Compound, Space group, Case, Theory, Remark, Result, experimental value
AlFe3GeMo3, Pm, -, r2SCAN meta-GGA, -, net magnetization 0.89 Bohr magnetons per atom, -
GaSb, -, -, SevenNet-0 (machine-learned potential), -, bulk modulus K 41 GPa, bulk modulus 57 GPa (zincblende)
Li3Cd2VO6, C2/m, -, r2SCAN meta-GGA, -, net magnetization 0.00 Bohr magnetons per atom, -
AsBi4, I4/mmm, -, MACE-MPA-0 (machine-learned potential), doubtful: it relaxed to a cell whose proportions differ from the given one's by over 8%, E_form 0.15 eV/atom, -
Be3CS, P3m1, -2.4% (0001) biaxial strain, HSE06@PBE, -, theoretical minimum vertical band gap 3.081 eV, -
RbSr3AsSe2, P4/mmm, -1% biaxial strain in the (001) plane, vdW-DF-cx, -, theoretical energy gap 0.00 eV, -
ordered KSn0.5Ge0.5O2, C2, -, SevenNet-0 (machine-learned potential), -, cell volume per atom 17.8 Å³ per atom, -
Al2O6PbTi, P4/mmm, -, DFT (PBEsol), -, E_form -2.23 eV/atom, -
AgIn3, Cmmm, -, DFT (PBE), -, mean density of states in a window of roughly ±0.2 eV centred on E_F 0.400 states/eV per atom; ⟨v_F⟩ 11.26 10⁵ m/s, -
ordered PbSi0.5Ge1.5, Cm, "[001] axis strained by +3.6%, remaining dimensions unchanged", DFT (PBEsol), -, theoretical energy gap 0.00 eV, -
1T-HfS2, P-3m1, +0.8% (0001) biaxial strain, DFT (PBEsol), -, theoretical minimum vertical band gap 1.715 eV, -
CaO2SeSn, Amm2, at 10 GPa, DFT (PBE), -, a 5.036 Å; calculated density 5.463 g cm⁻³, -
wurtzite Si0.5Ge0.5, -, -, optB88-vdW, -, Voigt–Reuss–Hill shear modulus 55.60 GPa; aggregate Young's modulus Y (VRH) 132.3 GPa, -
HfO8Ti2V, Pmmm, uniaxial strain ε = +1% along [001], DFT (PBE), -, cell volume per atom 11.1 Å³ per atom, -
Cu, I4/mmm, -, r2SCAN meta-GGA, -, cell volume per atom 11.5 Å³ per atom, Cu (Fm-3m): volume 11.81 Å³/atom (diffraction)
Y2O2Se, P-3m1, -, DFT (PBEsol), -, calculated density 5.686 g cm⁻³; mean nearest-neighbour distance 2.399 Å; a 3.798 Å; c-axis lattice parameter 6.750 Å; average nearest-neighbor distance at the 4-coordinate Y site 2.264 Å, -